DFT results

SrZn2PtGe (space group I4mm) by DFT-r2SCAN => resistivity from phonons at 300 K (in the basal plane) 23.71 μΩ cm, resistivity from phonons at 300 K (along c) 13.19 μΩ cm, electron-phonon coupling constant λ 0.389, electrons' mean free path at 300 K 10.19 nm
C15 ZrCo$_{2}$, -1.6% axial strain in the [001] direction by DFT-r2SCAN => resistivity from phonons at 300 K (in the basal plane) 45.20 μΩ cm, resistivity from phonons at 300 K (along c) 46.01 μΩ cm, electron-phonon coupling constant λ 0.557, electrons' mean free path at 300 K 2.055 nm
Pd2AuAl3 (space group P4/mmm) by DFT-r2SCAN => resistivity from phonons at 300 K (in the basal plane) 8.633 μΩ cm, resistivity from phonons at 300 K (along c) 10.00 μΩ cm, electron-phonon coupling constant λ 0.447, electrons' mean free path at 300 K 13.08 nm
Sr$_{2}$Cd$_{2}$SiGe (space group P4mm, #99), keeping the Sr$_{2}$Mg$_{2}$SiGe lattice by DFT-r2SCAN (remark: doubtful) => resistivity from phonons at 300 K (in the basal plane) 47.86 μΩ cm, resistivity from phonons at 300 K (along c) 1062 μΩ cm, electron-phonon coupling constant λ 0.174, electrons' mean free path at 300 K 13.88 nm
SrRu2P2 (space group I4/mmm) by DFT-r2SCAN => resistivity from phonons at 300 K (in the basal plane) 22.25 μΩ cm, resistivity from phonons at 300 K (along c) 24.75 μΩ cm, electron-phonon coupling constant λ 0.290, electrons' mean free path at 300 K 9.365 nm
BaMoRuAs$_{2}$ (space group I-4m2, #119) by DFT-r2SCAN (remark: doubtful) => resistivity from phonons at 300 K (in the basal plane) 103.2 μΩ cm, resistivity from phonons at 300 K (along c) 1165 μΩ cm, electron-phonon coupling constant λ 0.978, electrons' mean free path at 300 K 1.428 nm
Ti$_{4}$AuIn$_{3}$ (space group P4/mmm, #123) by DFT-r2SCAN => resistivity from phonons at 300 K (in the basal plane) 25.03 μΩ cm, resistivity from phonons at 300 K (along c) 54.24 μΩ cm, electrons' mean free path at 300 K 5.239 nm
Nb$_{4}$AlC$_{2}$P (space group P-6m2, #187) by DFT-r2SCAN => resistivity from phonons at 300 K (in the basal plane) 19.79 μΩ cm, resistivity from phonons at 300 K (along c) 73.83 μΩ cm, electron-phonon coupling constant λ 0.461, electrons' mean free path at 300 K 6.244 nm
Ni$_{3}$Sn (space group I4/mmm, #139) by DFT-PBEsol => resistivity from phonons at 300 K (in the basal plane) 9.538 μΩ cm, resistivity from phonons at 300 K (along c) 4.773 μΩ cm, electron-phonon coupling constant λ 0.141, electrons' mean free path at 300 K 13.61 nm [experiment: Ni3Sn (P63/mmc): resistivity = 6.5 μΩ cm (single crystal, 300 K, resistivity with current along c)]
ordered PdGe$_{0.2}$Si$_{0.8}$ (space group P4/mmm, #123), keeping the Ru$_{5}$GeSi$_{4}$ lattice by DFT-r2SCAN => resistivity from phonons at 300 K (in the basal plane) 11.37 μΩ cm, resistivity from phonons at 300 K (along c) 16.02 μΩ cm, electron-phonon coupling constant λ 0.470, electrons' mean free path at 300 K 8.585 nm
Ta$_{4}$SnC$_{2}$As (space group P-6m2, #187) by DFT-r2SCAN => resistivity from phonons at 300 K (in the basal plane) 21.32 μΩ cm, resistivity from phonons at 300 K (along c) 46.18 μΩ cm, electron-phonon coupling constant λ 0.536, electrons' mean free path at 300 K 5.623 nm
Zr$_{3}$RuPd$_{2}$Al$_{3}$ (space group P-62m, #189) by DFT-r2SCAN => resistivity from phonons at 300 K (in the basal plane) 69.74 μΩ cm, resistivity from phonons at 300 K (along c) 28.65 μΩ cm, electron-phonon coupling constant λ 0.415, electrons' mean free path at 300 K 3.833 nm
IrCu$_{2}$Zn (space group I4/mmm, #139), keeping the IrRh$_{2}$Zn lattice by DFT-r2SCAN => resistivity from phonons at 300 K (in the basal plane) 14.57 μΩ cm, resistivity from phonons at 300 K (along c) 17.20 μΩ cm, electron-phonon coupling constant λ 0.286, electrons' mean free path at 300 K 7.836 nm
Pt$_{2}$Zn$_{2}$Si (space group P-3m1, #164) by DFT-r2SCAN => resistivity from phonons at 300 K (in the basal plane) 11.32 μΩ cm, resistivity from phonons at 300 K (along c) 20.80 μΩ cm, electron-phonon coupling constant λ 0.458, electrons' mean free path at 300 K 8.808 nm
Mo$_{2}$Ga (space group I4/mmm, #139) by DFT-PBEsol => resistivity from phonons at 300 K (in the basal plane) 60.05 μΩ cm, resistivity from phonons at 300 K (along c) 43.96 μΩ cm, electron-phonon coupling constant λ 1.302, electrons' mean free path at 300 K 2.484 nm
SrMgAl (space group P4/nmm, #129) by DFT-r2SCAN => resistivity from phonons at 300 K (in the basal plane) 15.05 μΩ cm, resistivity from phonons at 300 K (along c) 92.83 μΩ cm, electron-phonon coupling constant λ 0.282, electrons' mean free path at 300 K 9.275 nm